{"formula": "GeSiO4", "sg": "P2/c", "case": "(001) surface, 7.0 Å film", "xc": "PBE", "electron affinity [eV]": 4.50}
{"formula": "Bi2Sb2S3Te3", "case": "sheet", "xc": "PBE+D3(BJ)", "electron affinity [eV]": 4.66}
{"formula": "galena (lead sulfide)", "case": "(001) facet, d_slab = 8.9 Å", "experiment": "PbS (Fm-3m): electron affinity 4.6 eV (300 K)", "xc": "PBEsol", "electron affinity [eV]": 3.56}
{"formula": "ordered In0.75Ga0.25Te(100)", "sg": "I-42m", "case": "d_slab = 8.2 Å", "xc": "LDA", "electron affinity [eV]": 4.73}
{"formula": "BaSnS2(010)", "sg": "P2_1/c", "case": "d_slab = 12.5 Å", "xc": "HSE06@PBE", "electron affinity [eV]": 1.66}
{"formula": "ilmenite-type cadmium metastannate(11-20)", "case": "d_slab = 11.0 Å", "xc": "PBE", "electron affinity [eV]": 5.65}
{"formula": "silica", "case": "(0001) film, roughly 7 angstroms thick", "xc": "PBEsol", "electron affinity [eV]": 4.94}
{"formula": "MgCd2Cl6", "sg": "P-31m", "case": "sheet, 1 layer thick", "xc": "revPBE+D3(BJ)", "electron affinity [eV]": 3.55}
{"formula": "ordered CdS0.5Se0.5(110)", "sg": "P4/mmm", "case": "d_slab = 5.5 Å", "xc": "PBEsol", "electron affinity [eV]": 4.65}
{"formula": "Ge3SSeTe(010)", "sg": "Cm", "case": "d_slab = 8.0 Å", "xc": "PBE", "electron affinity [eV]": 4.18}
{"formula": "InTeI", "sg": "P2_1/c", "case": "sheet, 2 layers thick", "xc": "HSE06@PBE", "electron affinity [eV]": 3.96}
{"formula": "BiSb3Te6", "sg": "Cm", "case": "sheet, 2 layers", "xc": "PBE+D3(BJ)", "electron affinity [eV]": 4.30}
{"formula": "rhombohedral Sb2Se3", "sg": "R-3m", "case": "sheet, 3 layers", "experiment": "Sb2Se3 (Pnma): electron affinity 4.15 eV", "xc": "rev-vdW-DF2", "electron affinity [eV]": 5.16}
{"formula": "zirconium disulfide", "case": "sheet", "xc": "PBE", "electron affinity [eV]": 5.50}
{"formula": "halite (sodium chloride)", "case": "(110) facet, d_slab = 18.1 Å", "experiment": "NaCl (Fm-3m): electron affinity 0.8 eV (published photoelectric threshold minus luminescence-excitation gap)", "xc": "r²SCAN", "electron affinity [eV]": 1.44}
{"formula": "Rb2LiRhCl6(10-10)", "sg": "P-3m1", "case": "d_slab = 17.9 Å", "xc": "PBEsol", "electron affinity [eV]": 3.56}
{"formula": "2H-tungsten disulfide", "sg": "P6_3/mmc", "case": "sheet, 1 layer thick", "experiment": "WS2 (R3m): electron affinity 3.62 eV (film, 1 layer, inverse photoemission with UPS)", "xc": "r2SCAN+rVV10", "electron affinity [eV]": 3.90}
{"formula": "SrHfCO(11-20)", "sg": "R3m", "case": "d_slab = 6.9 Å", "xc": "PW91", "electron affinity [eV]": 2.01}
{"formula": "tetradymite-type Sb2SeTe2", "sg": "R-3m", "case": "sheet, 3 layers", "xc": "PBE+D3(BJ)", "electron affinity [eV]": 4.40}
{"formula": "Ga3PAs2(11-20)", "sg": "P3m1", "case": "d_slab = 9.9 Å", "xc": "PBE", "electron affinity [eV]": 4.06}
{"formula": "InGaAl2P4", "sg": "Cm", "case": "(010) surface, 4.0 Å film", "xc": "PBEsol", "electron affinity [eV]": 3.64}
{"formula": "tantalum pentoxide(010)", "sg": "Cmmm", "case": "d_slab = 13.0 Å", "experiment": "Ta2O5 (phase not stated): electron affinity 3.3 eV", "xc": "LAK", "electron affinity [eV]": 4.32}
{"formula": "CaCd2As2", "sg": "P-3m1", "case": "(11-20) surface, 4.4 Å film", "xc": "PBEsol", "electron affinity [eV]": 3.63}
{"formula": "PtSSe", "sg": "C2/m", "case": "sheet, 1 layer", "xc": "LDA", "electron affinity [eV]": 4.68}